Computed values

Crystal; Space group; System; measured; Functional; Remark; Result
Ti8Si7Ge; P2/m; +2.4% uniaxial strain along [100]; -; DFT (PBE); -; "first-shell Si bond distance (max.) 3.021 Å; mean transverse normal strain -0.648 %"
GeSi9; R3m, #160; -; -; DFT (r2SCAN); -; m_e* 0.26 m_0
w-BN; -; +0.75% biaxial strain in the (0001) plane; -; DFT (PBE); -; "energy relative to the unstrained structure 2.143 meV/atom; mean in-plane normal stress in the tension-positive convention 7.533 GPa"
HfZrSi2O8; Amm2, #38; at 6 GPa; -; HSE06@PBE; -; theoretical energy band gap 4.26 eV
Sn5OS4; I4/mmm, #139; -; -; DFT (PBEsol); -; "crystal density 5.539 g/cm³; mean distance to the closest neighbouring atom 2.669 Å; cell parameter a 3.983 Å; c lattice constant 27.89 Å; mean distance between the Sn site and its first-shell neighbors 2.772 Å"
InP; -; +2% uniaxial strain along [111], other dimensions held; unstrained InP (zinc blende, F-43m): highest zone-centre phonon 302 cm⁻¹ (confocal micro-Raman); Vashishta (force field); without LO-TO splitting; highest phonon wavenumber at q = 0 (without LO–TO splitting) 307 cm-1
WFe2; P63/mmc, #194; -; a = 4.727, c = 7.704 Å; DFT (PBEsol); doubtful; "crystal density 13.90 g/cm³; mean distance to the closest neighbouring atom 2.417 Å; cell parameter a 4.618 Å; c lattice constant 7.647 Å; avg. NN distance at the W site (16 neighbors) 2.748 Å"
Al4PAs3; Pmm2, #25; -0.8% biaxial strain in the (001) plane; -; SevenNet-l3i5 (machine-learned potential); -; cell volume per atom 22.6 A^3/atom